DFT results

Formula  Space group  Case  experiment  Method  Volume per atom [Å3/atom]
GdNi2B2C  I4/mmm  -  -  PBE  11
TiMoN  P3m1  -  -  PBEsol  12
chalcopyrite CuInSe2  I-42d  at 2 GPa  CuInSe2 (I-42d) at ambient pressure: volume = 24.29 Å³/atom (diffraction)  SevenNet-l3i5+D3(BJ) (machine-learned potential)  24
HfCu3  P63/mmc  -  -  PET-OMat-S (machine-learned potential)  15
NbAsP  Cm  -1.5% uniaxial strain along [010]  -  SevenNet-0 (machine-learned potential)  18
Al3BN4  P3m1  at 4 GPa  -  PBE  9
TiCoSi  P-62m  -1.5% uniaxial strain along [0001]  -  PET-OMat-S (machine-learned potential)  13
α-MnTe  -  -  volume = 26.62 Å³/atom (diffraction)  PBE  23
Al4Se3S  P3m1  -  -  PBE+D3(BJ)  24
HfZrO4  P-4m2  +1.5% biaxial strain in the (001) plane  -  LDA  11
TiO2-II  -  -  TiO2 (P42/mnm): volume = 10.38 Å³/atom (diffraction)  r2SCAN  10
SnGe  F-43m  -  -  LDA  27
SnSb2Te4  R-3m  -  volume = 31.94 Å³/atom (diffraction)  rev-vdW-DF2  33
ScBiAl2O6  R3  +0.8% uniaxial strain along [1-100]  -  PET-MAD-S 1.6+D3(BJ) (machine-learned potential)  10
Co  Fd-3m  -  Co (Fm-3m): volume = 11.13 Å³/atom (diffraction)  PBE  11
Cd4SbB3O10  Cm  -1% biaxial strain in the (010) plane  -  MACE-MPA-0 (machine-learned potential)  13
wurtzite CdS  P63mc  -  volume = 25.12 Å³/atom (diffraction)  PET-MAD-S 1.6 (machine-learned potential)  25
Sn5GeSi4  Imm2  -3% biaxial strain in the (001) plane  -  PET-OMat-S (machine-learned potential)  27
Ba2RuNbO6  P4/mmm  +1% biaxial strain in the (001) plane  -  PBE  14
Sr2NbSnO6  P4/mmm  -  -  MACE-MPA-0 (machine-learned potential)  14
Cd4Mg4Te7Se  P3m1  -  -  PET-OMat-S (machine-learned potential)  35
CaMgSi  Pnma  +2.4% uniaxial strain along [001]  unstrained CaMgSi (Pnma): volume = 22.68 Å³/atom (100 K, diffraction)  PET-OMat-S+D3(BJ) (machine-learned potential)  22
ZrCr2MoN4  P-3m1  P3m1 order with 25% unlike pairs  -  LDA  9
Cd2SeTe  Pmc21  -  -  PBEsol  31